| Formula | Symmetry | System | measured | Method | Remark | Result |
|---|---|---|---|---|---|---|
| Ni5P4 | P63mc | - | - | r2SCAN meta-GGA | - | density ρ 6.46 g/cc; energy relative to competing phases -5 meV atom⁻¹; cohesive energy (E_coh) 4.59 eV/atom; N(EF) 0.32 per eV per atom |
| MgIn2GeN4 | Pc | - | - | the RPA on formation and cohesion (on r2SCAN's orbitals) | - | RPA cohesive energy 4.02 eV/atom |
| Co21Ga2B6 | Fm-3m | double counting: fixed, bands: r2scan, kelvin: 300 | - | r2SCAN+DMFT at 300 K with a fixed double counting, paramagnetic | - | Eg (DMFT, paramagnetic) 0.0 eV; largest long-time local moment (z component, paramagnetic DMFT) 0.26 μB; max. local √⟨m_z²⟩ (DMFT) 1.55 μB |
| Dy4CoAl | F-43m | (511) surface | - | r2SCAN meta-GGA | - | γ_surf 1.27 J/m² |
| CaLaCrTiO6 | Pc | - | - | r2SCAN+U | - | compression modulus 191 GPa |
| KCa5Mg5AlSi12O36 | C2 | - | - | r2SCAN meta-GGA | - | magnetization M 0.00 Bohr magnetons per atom |
| AgMg2AlSe4 | I-42m | - | - | G0W0@HSE06 with spin-orbit coupling | - | signed inversion gap at the G0W0 level (negative when bands are inverted) 3.65 eV; G0W0 class margin 3.65 eV |
| Li2B2O4(OH)4 | P21/c | - | - | r2SCAN+rVV10 | - | formation enthalpy -1.62 eV/atom |
| LuMn2Si2 | I4/mmm | - | - | r2SCAN meta-GGA | - | magnetization M 0.00 Bohr magnetons per atom |
| Mn12Ge5 | R32 | - | - | r2SCAN meta-GGA | the magnetic order is undecided | largest local moment 3.72 μB; saturation magnetization 0.65 T; magnitude of the spin polarisation of the Fermi-level density of states 19 %; energy of the lowest non-ferromagnetic order relative to the ferromagnetic state -80.3 meV per magnetic atom |
| Li2Al2SiO6 | C222 | - | - | r2SCAN meta-GGA | - | compression modulus 121 GPa |
| LaIn3S6 | P21/m | - | - | r2SCAN+rVV10, harmonic | - | r2SCAN-calculated lowest optical vibrational frequency at Γ (minus sign for imaginary modes) 46 cm^-1; largest vibrational wavenumber at the Brillouin-zone centre (r2SCAN, LO shift omitted) 339 cm^-1; lowest r2SCAN vibrational frequency among modes that double the unit cell (negative for an imaginary mode) 28 cm^-1; r2SCAN most negative phonon frequency (0 if no imaginary modes) 0 cm^-1; highest phonon frequency calculated with r2SCAN 341 cm^-1; mode-averaged phonon frequency ω_avg from the r2SCAN meta-GGA 184 cm^-1 |
| (221) MnFeCo2 surface | P4/mmm | - | - | r2SCAN meta-GGA | - | vacuum work function 4.15 eV |
| ThAsTe | P4/nmm | - | - | r2SCAN+rVV10 | - | compression modulus 82 GPa |
| CuZnTe2 | I-42d | - | - | r2SCAN+rVV10 | - | V/N 26.2 Å3/atom |
| FePt3 | P-6m2 | - | FePt3 (Pm-3m): volume 14.42 Å³/atom (diffraction) | r2SCAN meta-GGA | - | V/N 14.7 Å3/atom |
| (100) NaP4N7 surface | C2/c | - | - | r2SCAN meta-GGA | - | γ_surf 1.39 J/m² |
| Ba5Ru2O9(O2) | C2/c | - | - | r2SCAN meta-GGA | - | E(lowest collinear) − E(spin spiral) 0.8 meV per magnetic atom; spin-spiral period length 2π/q 16 angstrom; canting angle from collinear alignment of the spin spiral's closest spins that rotate relative to each other 62 degrees; twist rate of the spin spiral 226 ° per nm |
| (NH4)2(H3PO4)(SO4) | Pc | - | - | derived from diffusion Monte Carlo on cohesion (with LDA's fixed nodes) and from the RPA on formation and cohesion (on r2SCAN's orbitals) | - | amount by which the random phase approximation underestimates the cohesive energy 0.22 eV/atom |
| Ni2V4O9 | Cc | - | - | HSE06 hybrid DFT | - | formation enthalpy -2.34 eV/atom |
| neighborite (NaMgF3) | - | - | - | r2SCAN meta-GGA | - | calculated energy gap 8.04 eV |
| ZrMnSi2 | Immm | - | - | r2SCAN meta-GGA | - | formation enthalpy -0.65 eV/atom |
| ordered GaSb0.875P0.125 | F-43m | - | - | HSE06 hybrid DFT | - | V/N 27.8 Å3/atom |
| V5GaC2 | Amm2 | - | - | r2SCAN meta-GGA | - | largest local moment 1.40 μB; saturation magnetization 0.00 T; magnitude of the spin polarisation of the Fermi-level density of states 0.00 %; energy of the lowest non-ferromagnetic order relative to the ferromagnetic state -66 meV per magnetic atom |
| Tl2HgSnSe4 | I-42m | - | band gap 1.26 eV | HSE06 hybrid DFT | - | calculated lowest direct bandgap 1.26 eV; calculated band gap with SOC 1.05 eV |
| InNbO3 | R3m | - | - | r2SCAN meta-GGA | - | magnetization M 0.00 Bohr magnetons per atom |
| CaMnGeO4 | Pnma | - | - | r2SCAN+U, by a search for non-collinear orders | - | total magnetic moment allowing for noncollinear order 0.00 μB per formula unit |
| MgRhSb | F-43m | (111) surface | - | DFT (PBEsol) | - | γ_surf 0.99 J/m² |
| (110) MoSi2-type Ti2Pd surface | - | - | - | r2SCAN meta-GGA | - | γ_surf 2.12 J/m² |
| ZrSnO4 | P2/c | - | - | HSE06 hybrid DFT | - | calculated lowest direct bandgap 5.47 eV; density ρ 6.25 g/cc; energy relative to competing phases 37 meV atom⁻¹ |
| Rb5TlSe4 | Pmmn | (100) surface | - | r2SCAN+rVV10 | - | γ_surf 0.29 J/m² |
| CoIrO4 | Cmmm | - | - | r2SCAN meta-GGA | - | density ρ 9.09 g/cc; energy relative to competing phases 8 meV atom⁻¹; cohesive energy (E_coh) 4.93 eV/atom; N(EF) 0.42 per eV per atom |